According to PET-OMat-S (machine-learned potential), CoPdGeSi (Pm) (remark: without LO-TO splitting) has a top optical phonon of 368 cm⁻¹.

According to PET-OMat-S (machine-learned potential), Co6Ag (P-3m1) (remark: without LO-TO splitting) has a top optical phonon of 288 cm⁻¹.

At the PBEsol level, VPtSi (F-43m) (remark: without LO-TO splitting) shows a top optical phonon of 291 cm⁻¹.

According to MACE-MPA-0 (machine-learned potential), MnFe2Ni9 (Cmmm) (remark: without LO-TO splitting) has a top optical phonon of 274 cm⁻¹.

At the PET-OMat-S (machine-learned potential) level, PdPtSi (P-62m) (remark: without LO-TO splitting) shows a top optical phonon of 386 cm⁻¹.

At the MACE-MPA-0 (machine-learned potential) level, GeZrSi2O8 (I-4m2) (remark: without LO-TO splitting) shows a top optical phonon of 1042 cm⁻¹.

Experiment gives HfO2 (monoclinic, P21/c) a highest zone-centre phonon of 774 cm⁻¹ (highest Raman-active mode, Raman spectroscopy). At the PBE level, anatase hafnium oxide (remark: without LO-TO splitting) shows a top optical phonon of 639 cm⁻¹.

According to Stillinger-Weber (force field), a 2D slab of WSeTe (remark: without LO-TO splitting) has a top optical phonon of 339 cm⁻¹.

According to PET-OMAD-S+D3(BJ) (machine-learned potential), a sheet of Sb2Te3 (+1% biaxial strain in its plane) (remark: without LO-TO splitting) has a top optical phonon of 180 cm⁻¹.

According to Stillinger-Weber (force field), Zn2SeTe (R3m) (remark: without LO-TO splitting) has a top optical phonon of 314 cm⁻¹.

In experiments on CdS (F-43m), the highest zone-centre phonon is 246 cm⁻¹ (film, 4.1 nm, 100 K, in situ resonant Raman). At the LDA level, hexagonal cadmium sulfide (remark: without LO-TO splitting) shows a top optical phonon of 308 cm⁻¹.

At the PET-OMat-S (machine-learned potential) level, In3GaAl2N6 (P3m1) (remark: without LO-TO splitting) shows a top optical phonon of 746 cm⁻¹.

At the PBE+D3(BJ) level, copper aluminum diselenide (R-3m) (remark: without LO-TO splitting) shows a top optical phonon of 378 cm⁻¹.

At the r2SCAN level, NiSc (Pm-3m) (remark: without LO-TO splitting) shows a top optical phonon of 202 cm⁻¹.

According to PBE, ReO3-type tungsten trioxide ((110) in-plane biaxial strain of -1%) (remark: without LO-TO splitting) has a top optical phonon of 599 cm⁻¹.

According to SevenNet-0 (machine-learned potential), ScPb2BiO6 (Fm-3m) (remark: without LO-TO splitting) has a top optical phonon of 772 cm⁻¹.